DFT results

rhombohedral Y$_6$MoO$_{12}$ (R$\bar{3}$, rhombohedral), +3% shear strain between [11-20] and [1-100]
functional: HSE06
calculated lowest direct bandgap: 3.704 eV

monoclinic Co$_2$Fe (C2/c, monoclinic)
functional: vdW-DF-cx
remark: doubtful: it includes the strain energy of another functional's geometry
formation energy: 0.1 eV atom⁻¹

tetragonal PtMn (P4/mmm, tetragonal), -1.6% uniaxial strain along [001]
functional: MVS
total magnetic moment per atom: 0.0 μ_B/atom

γ-TaNO
functional: r2SCAN
static dielectric constant ε$_0$: 34

rhombohedral YScAsTe (R3m, rhombohedral)
functional: vdW-DF-C09
DOS within ~0.2 eV of E$_F$: 0.531 states/eV per atom
avg. Fermi velocity v$_F$: 3.583 10⁵ m/s

orthorhombic Ba$_2$Cd$_2$Au$_4$ZnHg (C222, orthorhombic)
functional: OFR2
remark: doubtful: it includes the strain energy of another functional's geometry
formation energy: -0.5 eV atom⁻¹

chalcopyrite CuGaSe2 (I-42d), +0.5% biaxial strain in the (100) plane
functional: HSE06
volume per atom: 22 A^3/atom
lab value: unstrained CuGaSe2 (I-42d): volume 21.76 Å³/atom (293 K, diffraction)

trigonal Pt$_3$Se$_4$Te$_2$ (P3m1, trigonal), at 0.5 GPa
functional: rVV10
remark: without LO-TO splitting
highest Γ-point phonon frequency: 197 cm⁻¹